When RuCoNiAl (110) (space group F-43m) (8.1 Å slab) is calculated with DFT-LDA (remark: doubtful), the work function is 4.97 eV. When InBP2 (space group R3m) is calculated with DFT-LDA, the density of states within about 0.2 eV of the Fermi level is 0.101 states/eV per atom. We ran revPBE on Zn substituting for Li in CsLi2Cl3 (space group Cmcm) (1 in 8) and found that its net spin moment of the cell is 1 μB and its largest spin moment on one atom is 0.582 μB. We ran PET-OMAD-S+D3(BJ) (machine-learned potential) on the (010) surface of InGaAlAs3 (space group Cm) (6.2 Å film) and found that its surface energy is 0.93 J/m2. Experimentally, Mo (Im-3m) has a mean surface energy of 2.6 J/m². When bcc molybdenum (001) (9.4 Å slab) is calculated with PET-MAD-S 1.6 (machine-learned potential), the surface energy is 3.36 J/m2. When ordered Ga0.5Al0.5Sb (11-20) (space group P3m1) (6.6 Å slab) is calculated with r2SCAN+rVV10, the ionization energy is 5.22 eV. As measured, CaCo2As2 (I4/mmm) has c = 10.273 Å (ThCr2Si2-type collapsed tetragonal, x-ray diffraction). When CaCo2As2 (space group I4/mmm) is calculated with DFT (PBE), the lattice constant a is 4.023 Å, the lattice constant c is 10.28 Å, the density is 6.146 g/cm³, the mean distance to the nearest neighbour is 2.500 Å and the shortest distance between two atoms is 2.334 Å. When the (110) face of LiAlH4 (lithium alanate) (space group P-43m) (11.3 Å slab) is calculated with DFT (PBEsol), the ionization energy is 7.01 eV.